First-principles data

Ti5Ge2Si in Fmmm, In substituting for Si, 1 in 4
functional: r2SCAN+SOC
D(E) averaged from about 0.4 eV below to about 0.4 eV above EF: 1.021 states/eV per atom

tin zirconium niobium sulfide (SnZrNb₂S₈) in P3m1, No. 156, neutral v_S defect (site 3 of 8), 48-atom cell
functional: HLE17
D(E) averaged from about 0.4 eV below to about 0.4 eV above EF: 0.477 states/eV per atom

SrPdAg₄ intermetallic in F-43m, No. 216, neutral Oᵢ defect, 24-atom cell
functional: DFT-HSE06
D(E) averaged from about 0.4 eV below to about 0.4 eV above EF: 0.244 states/eV per atom

La4AuAg2In in R-3m, Sn substituting for In, 1 in 4
functional: DFT-PBEsol
D(E) averaged from about 0.4 eV below to about 0.4 eV above EF: 0.933 states/eV per atom

RhCoNiAl intermetallic in I-4m2, No. 119, Li_Ni defect, 1 in 8
functional: DFT-PBEsol
remark: doubtful: the cell's symmetry or starting geometry may have kept it from a lower structure
D(E) averaged from about 0.4 eV below to about 0.4 eV above EF: 0.918 states/eV per atom
DOS spin polarization near EF: -56.19 %
net spin magnetic moment per cell: 15.19 μ_B
largest atomic spin magnetic moment: 1.230 μ_B

barium magnesium palladium antimonide (Ba₂MgPd₄Sb₃) in P-4m2, No. 115, neutral Sb_Pd defect (site 1 of 3), 40-atom cell
functional: vdW-DF2
D(E) averaged from about 0.4 eV below to about 0.4 eV above EF: 0.447 states/eV per atom

tin germanide (SnGe) in Cm, No. 8, Si_Ge defect (site 4 of 4), 1 in 16
functional: DFT-HSE06
D(E) averaged from about 0.4 eV below to about 0.4 eV above EF: 0.067 states/eV per atom

Mo₂TaSeS₅ in Cm, No. 8
functional: r2SCAN+D3(BJ)
D(E) averaged from about 0.4 eV below to about 0.4 eV above EF: 0.294 states/eV per atom
E_mix (ref. TaMo₂Se₆ and TaMo₂S₆, both Cm): -2.411 meV per atom

ScZrPd₄Ga₂ intermetallic in P-6m2, No. 187, Au_Pd defect (next to 3 Ga, 4 Pd, 3 Sc and 1 Zr), 1 in 16
functional: DFT-HSE06
D(E) averaged from about 0.4 eV below to about 0.4 eV above EF: 0.455 states/eV per atom

barium tantalum tin oxide (Ba₃TaSn₂O₉) in P2/m, No. 10, neutral v_O defect (site 4 of 4), 30-atom cell
functional: DFT-HSE06
D(E) averaged from about 0.4 eV below to about 0.4 eV above EF: 0.000 states/eV per atom

Ru₃Sc₃Ge₂Si in P-62m, No. 189, neutral v_Ru defect, 27-atom cell
functional: DFT-HSE06
D(E) averaged from about 0.4 eV below to about 0.4 eV above EF: 0.247 states/eV per atom

BaPt₂Cd₄ intermetallic in P4₂/mnm, No. 136, Li_Cd defect, 1 in 16
functional: DFT (LDA)
D(E) averaged from about 0.4 eV below to about 0.4 eV above EF: 0.371 states/eV per atom

TaSi₂C₃ in I-4m2, No. 119, neutral v_Si defect, 30-atom cell
functional: DFT-r2SCAN
D(E) averaged from about 0.4 eV below to about 0.4 eV above EF: 0.173 states/eV per atom

CuFeSb in R-3m
functional: HSE12
D(E) averaged from about 0.4 eV below to about 0.4 eV above EF: 0.293 states/eV per atom
DOS spin polarization near EF: -16.42 %
largest atomic spin magnetic moment: 3.078 μ_B
experiment: CuFeSb (P4/nmm): ordered moment = 1.5 μB (for Fe, neutron powder diffraction)

AuAl intermetallic in Pnma, No. 62, Zn_Al defect, 25% Zn
functional: r2SCAN+SOC
D(E) averaged from about 0.4 eV below to about 0.4 eV above EF: 0.211 states/eV per atom

HfNi2Si2 in I4/mmm
functional: r2SCAN+rVV10
D(E) averaged from about 0.4 eV below to about 0.4 eV above EF: 0.528 states/eV per atom

Nb2FeB2 in P4/mbm, neutral B interstitial, 30-atom cell
functional: DFT-HSE06
D(E) averaged from about 0.4 eV below to about 0.4 eV above EF: 0.239 states/eV per atom
DOS spin polarization near EF: 6.27 %
net spin magnetic moment per cell: 13.84 μ_B
largest atomic spin magnetic moment: 2.803 μ_B

rubidium cobalt fluoride (RbCoF₃) in P4/mmm, No. 123, Fe_Co defect, 1 in 6
functional: DFT-r2SCAN
remark: doubtful: the cells may be in different spin or electronic states, so their differences needn't come from the stated change
D(E) averaged from about 0.4 eV below to about 0.4 eV above EF: 0.144 states/eV per atom

LaYAuZn in P4mm
functional: vdW-DF2
D(E) averaged from about 0.4 eV below to about 0.4 eV above EF: 0.926 states/eV per atom

copper gold telluride (CuAu₂Te₄) in C2/m, No. 12, neutral v_Cu defect, 28-atom cell
functional: DFT-r2SCAN
D(E) averaged from about 0.4 eV below to about 0.4 eV above EF: 0.487 states/eV per atom

MgSc₂In intermetallic in P4/mmm, No. 123, Hg_In defect, 1 in 8
functional: DFT-r2SCAN
remark: doubtful: the average over energy may be far from the value at the Fermi level itself, and can even change the other way
D(E) averaged from about 0.4 eV below to about 0.4 eV above EF: 0.788 states/eV per atom

IrSn₂ intermetallic in Fm-3m, No. 225, Ag_Sn defect, 1 in 16
functional: DFT-PBEsol
D(E) averaged from about 0.4 eV below to about 0.4 eV above EF: 0.482 states/eV per atom

L12 Cu₃Pt, Fe_Cu defect, 1 in 24
functional: SOGGA
D(E) averaged from about 0.4 eV below to about 0.4 eV above EF: 0.465 states/eV per atom
DOS spin polarization near EF: -13.28 %
net spin magnetic moment per cell: 4.037 μ_B
largest atomic spin magnetic moment: 3.079 μ_B

InSrB₂O₆ in R-3, No. 148, neutral Oᵢ defect, 40-atom cell
functional: DFT-r2SCAN
remark: doubtful: the average over energy may be far from the value at the Fermi level itself, and can even change the other way
D(E) averaged from about 0.4 eV below to about 0.4 eV above EF: 0.451 states/eV per atom